Simulation summary

| crystal | symmetry | system | functional | remark | result | lab value |
|---|---|---|---|---|---|---|
| Mg2InBi5 | #139 | - | PBEsol | - | lowest optical phonon at the zone centre (negative if imaginary) -49.42 cm⁻¹ | - |
| Ti2Mo2Ru | I4/mmm | +2.4% uniaxial strain along [100] | WC | - | density of states within about 0.2 eV of the Fermi level 0.515 states/eV per atom | - |
| KHCl2 | #166 | - | HISS | without LO-TO splitting | highest zone-center phonon 814 cm⁻¹ | - |
| ScBi2Se4 | #166 | - | GFN1-xTB (tight binding) | doubtful: it relaxed to a cell whose proportions differ from the given one's by over 8% | bulk modulus 41 GPa | - |
| mawsonite (Cu6Fe2SnS8) | - | -1.5% biaxial strain parallel to (001) | r²SCAN | not the ground state | volume 17.7 Å³ per atom | unstrained Cu6Fe2SnS8 (P-4m2): volume 18.22 Å³/atom (diffraction) |
| NbW8 | #139 | (001) plane strained biaxially by +3%, remaining dimensions unchanged | r²SCAN | - | mean distance to the nearest neighbour 2.788 Å; shortest distance from W to its first shell of neighbours 2.761 Å; longest distance from W to its first shell of neighbours 2.840 Å | - |
| BaRhSi | #198 | -1% biaxial strain parallel to (110) | LDA | - | computed band gap 0.00 eV | - |
| Sr2WO4 | #139 | +3% biaxial strain parallel to (100) | r²SCAN | - | volume 14.7 Å³ per atom | - |
| TiWMn4 | #216 | - | TASK | - | density of states within about 0.2 eV of the Fermi level 1.376 states/eV per atom | - |
| barium fluoride (BaF2) | #194 | - | r²SCAN | - | computed band gap 6.63 eV | BaF2 (Fm-3m): band gap 10.6 eV (probably a direct gap, at 298 K, by two-photon absorption) |
| Mg2LaTaO6 | R-3 | - | r²SCAN | doubtful | hole mass (harmonic mean over directions) 2.716 m_e | - |
| okayamalite (Ca2B2SiO7) | - | -2% axial strain in the [100] direction | r²SCAN | doubtful | hole mass (harmonic mean over directions) 3.436 m_e | - |
| Ni3Li | I4/mmm | - | PBEsol+DMFT | - | largest lasting moment of a d shell in the paramagnet 0.290 μB; largest instantaneous moment of a d shell 1.007 μB; mass enhancement of the quasiparticles 2.184 | - |
| ordered Ga0.2In0.8As0.2Sb0.8 | #8 | - | r²SCAN | - | density 5.573 g/cm³; mean distance to the nearest neighbour 2.695 Å; lattice constant a 14.97 Å; lattice constant b 4.515 Å; lattice constant c 11.05 Å; β of the conventional cell 119.5 ° | - |
| NaSeO4 | P-1 | - | PBEsol | - | computed band gap 2.99 eV | - |
| YAu4Hg2 | #139 | - | r²SCAN | - | density of states within about 0.2 eV of the Fermi level 0.383 states/eV per atom | - |
| Ni3Pd2Cu | #164 | at p = 3 GPa | LDA | - | magnetic moment 0.37 μB per atom | - |
| KScIn2Br6 | #146 | R3-ordered, unlike-pair fraction 60% | HSE06 | doubtful: a label or description may not fit the structure that was computed | computed band gap 3.37 eV | - |
| HfVBr6 | #162 | parallel (FM) spin order | rev-vdW-DF2+SOC | - | largest spin moment on one atom 2.449 μB; largest orbital moment on one atom, in size 0.016 μB | - |
| AgCuSeO4 | #82 | in the AgCuSO4 lattice | r²SCAN | - | computed band gap 0.00 eV | - |
| MoNi2Zn | P4/mmm | - | rMS-RPBEl | - | computed band gap 0.00 eV | - |
| ZnPbO3 | R-3 | - | HSE06 | - | volume 12.2 Å³ per atom | - |
| MgSnCl6 | P312 | - | r²SCAN | - | bulk modulus 37 GPa | - |
| LaAg4Al3 | #166 | - | r²SCAN | - | density of states within about 0.2 eV of the Fermi level 0.363 states/eV per atom | - |